DFT results

compound; space group; case; functional; remark; result; lab value
KCrCl3; #140; -; r2SCAN+U; -; "density 2.64 g/cm³; energy above competing phases 16 meV/atom; states at Fermi level 0.03 per eV per atom"; -
Tl3TcO5; #186; -; r²SCAN; -; volume 20.4 Å³ per atom; -
La2NiMnO6; #87; -; r2SCAN+U; -; volume 11.6 Å³ per atom; -
C15b AuBe5; -; -; PBE; -; calculated band gap 0.00 eV; -
CuBS2; #33; -; r2SCANh; -; calculated band gap 3.13 eV; CuBS2 (I-42d): optical gap = 3.61 eV (at an unstated temperature, by diffuse reflectance, on a powder)
LaCoO3; #2; element: Co; PBEsol+U+V (U and V by linear response); -; largest moment of an atom by PBEsol+U+V 2.92 μB; -
EuSb2O4Br; #123; -; r²SCAN; -; formation energy -1.92 eV per atom; -
TaCo3B2; P6/mmm; -; r²SCAN; -; "shear modulus 181 GPa; Young's modulus 453 GPa"; -
TiV2B2C; #65; -; r²SCAN; -; "density 5.38 g/cm³; energy above competing phases 29 meV/atom; cohesive energy 6.58 eV/atom; states at Fermi level 0.40 per eV per atom"; -
Ta2Cr3Al15; #69; -; PBE; -; "density 5.06 g/cm³; energy above competing phases 26 meV/atom; cohesive energy 4.20 eV/atom; states at Fermi level 0.14 per eV per atom"; -
K2CeS3; #65; -; r²SCAN; -; formation energy -1.73 eV per atom; -
Ca2MgMoO6; #14; -; r2SCANh; -; magnetic moment 0.00 μB per atom; -
2H-LiTaS2; P63/mmc; -; HSE06; -; calculated least direct gap 2.15 eV; -
HfSnSeS2; #62; gap: HSE06, wavelength: 589, thickness: 500; r2SCAN+rVV10 with independent particles and HSE06's gap, where absorption reaches 1 per μm; -; photon energy at which absorption reaches 1 per μm 2.04 eV; -
Ba2OSe; #166; -; HSE06; -; calculated band gap 2.64 eV; -
Mn2FeZn; #65; -; r²SCAN; -; "density 7.10 g/cm³; cohesive energy 3.12 eV/atom; states at Fermi level 0.44 per eV per atom"; -
Cs4Mg3F10; #139; -; HSE06; -; calculated band gap 8.66 eV; -
K2TeO3; #147; -; diffusion Monte Carlo on cohesion (with LDA's fixed nodes, against r2SCAN); -; correction by diffusion Monte Carlo to the cohesive energy -0.10 eV per atom; -
Ti4MnAl8; Cmmm; -; r²SCAN; -; volume 15.9 Å³ per atom; -
La2MnH7; #166; -; HSE06; -; calculated least direct gap 2.45 eV; -
Na2PbSnO4; #13; -; r²SCAN; -; magnetic moment 0.00 μB per atom; -
RbAg2As; #141; -; r2SCAN+rVV10; -; formation energy -0.12 eV per atom; -
LuMn2O5; #55; -; r2SCAN+U; -; "density 7.10 g/cm³; energy above competing phases -32 meV/atom"; density = 7.05 g/cm³ (X-ray)
LiTlS2; #33; -; r²SCAN; -; "density 4.79 g/cm³; energy above competing phases -23 meV/atom; cohesive energy 3.15 eV/atom"; -
RhO(OH); R3m; no spin; r²SCAN; -; formation energy -0.97 eV per atom; -
NaLi2Pb; #225; -; r²SCAN; -; calculated band gap 0.00 eV; -
Rb2Mn3Se4; Ibam; -; r2SCAN+rVV10; -; formation energy -1.20 eV per atom; -
Sr2HfSe4; #55; -; HSE06; -; calculated band gap 1.82 eV; -
BaFeBr4; #114; -; r²SCAN; -; calculated least direct gap 0.96 eV; -
RbCd4As3; #166; -; r²SCAN; -; "density 5.77 g/cm³; energy above competing phases -12 meV/atom; cohesive energy 2.06 eV/atom; states at Fermi level 0.01 per eV per atom"; -
MgTi2S4; R3m; -; r2SCAN+rVV10; the magnetic order is undecided; magnetic moment 0.00 μB per atom; -
Ba2AuO2Cl; #166; -; r2SCAN+rVV10; -; "density 5.85 g/cm³; energy above competing phases 11 meV/atom; cohesive energy 4.86 eV/atom"; -